Computed values

1. Al1 F5 Li2 (space group P4/mmm, No. 123): sX-LDA (remark: doubtful: the cell isn't fully relaxed) calculated band gap 8.48 eV
2. tin dioxide (space group P6322, No. 182): DFT-r2SCAN calculated band gap 2.74 eV [experiment: SnO2 (P42/mnm): band gap = 3.7 eV (n-type)]
3. F1 Ga1 Se1 (space group P21/m, No. 11): DD-RSH-CAM calculated band gap 4.54 eV
4. Ir2PdGe3 (space group P4/mmm): DFT-PBEsol calculated band gap 0.00 eV
5. BaSbAs (space group P3m1): HSEsol calculated band gap 0.00 eV
6. In2BNAs2 (space group P3m1): DFT-HSE06 calculated band gap 0.00 eV
7. TiVB4 (space group P6/mmm), 1 + 1 superlattice: DFT-PBEsol calculated band gap 0.00 eV
8. PdRuF6 (space group R-3), +1% biaxial strain in the (0001) plane: DFT-r2SCAN calculated band gap 0.00 eV
9. Al2 C2 Ca1 (space group P-3m1, No. 164): DFT-HSE06 calculated band gap 1.60 eV
10. Br1 F6 Li1 (space group R-3m, No. 166): DFT-HSE06 (remark: doubtful: two programs disagree under PBEsol) calculated band gap 4.80 eV
11. scandium nitride (space group P42/mnm, No. 136): DFT-PBEsol calculated band gap 1.96 eV [experiment: ScN (rock salt, Fm-3m): band gap = 1.2 eV (ARPES)]
12. Br2 Cs1 K1 (space group R-3m, No. 166): DD-RSH-CAM+SOC calculated band gap 7.40 eV
13. half-Heusler TaRhSn: PBE0 calculated band gap 2.35 eV
14. Nb6 Pd1 Rh1 (space group Pm-3, No. 200): sX-LDA calculated band gap 0.00 eV
15. Ba2 Lu1 O6 V1 (space group Fm-3m, No. 225): DFT-HSE06 calculated band gap 2.89 eV
16. Ba1 O6 Si1 Te1 (space group P-6c2, No. 188): DD-r²SCANH calculated band gap 6.93 eV
17. KSbSe2 (space group C2/c): DSH calculated band gap 2.26 eV
18. rock salt indium phosphide (space group Fm-3m, No. 225), +1% biaxial strain parallel to (110), zero out-of-plane strain: DFT-HSE06 calculated band gap 0.00 eV [experiment: InP (F-43m): band gap = 1.3 eV (p-type)]
19. Sc6AlN7 (space group R-3): evGW0@r²SCAN calculated band gap 1.24 eV
20. B2 FeV, under biaxial strain of -2% in the (001) plane: DFT-PBEsol calculated band gap 0.00 eV
21. Cl4 Cs1 K1 Pd1 (space group Pmmm, No. 47): r²SCAN+rVV10 calculated band gap 1.91 eV
22. manganese(II) sulfide (space group I-4m2, No. 119): B3LYP calculated band gap 3.87 eV
23. Co1 Ni7 (space group Fm-3m, No. 225), at the lattice parameters of CoIr7: HISS calculated band gap 0.00 eV
24. β-cristobalite aluminium phosphate: QSGW calculated band gap 10.18 eV [experiment: AlPO4 (phase not stated): optical gap = 8.1 eV]